{"compound": "triclinic In2Ga4P3As3", "space_group": "No. 1", "method": "DFT (r2SCAN)", "shear modulus (Hill average) [GPa]": 43.86, "Young's modulus (Hill average) [GPa]": 109.7, "Poisson's ratio (Hill average)": 0.250, "Vickers hardness (empirical estimate) [GPa]": 6.623, "longitudinal speed of sound in a polycrystal [km/s]": 5.168, "transverse speed of sound in a polycrystal [km/s]": 2.983}
{"compound": "orthorhombic copper diselenide", "space_group": "No. 58", "method": "DFT (PBEsol)", "lattice constant a [Å]": 4.964, "lattice constant b [Å]": 6.097, "lattice constant c [Å]": 3.717, "measured": "a = 5.025, b = 6.194, c = 3.745 Å (diffraction, on the paper's own axes)"}
{"compound": "monoclinic WGeSi", "space_group": "No. 8", "method": "DFT (PBEsol)", "volume [Å³ per atom]": 14}
{"compound": "orthorhombic ordered Ta0.5Nb0.5As0.5P0.5", "space_group": "No. 44", "system": "(010) surface, 8.5 Å thick", "method": "DFT (PBEsol)", "density of states within about 0.2 eV of the Fermi level [states/eV per atom]": 0.707}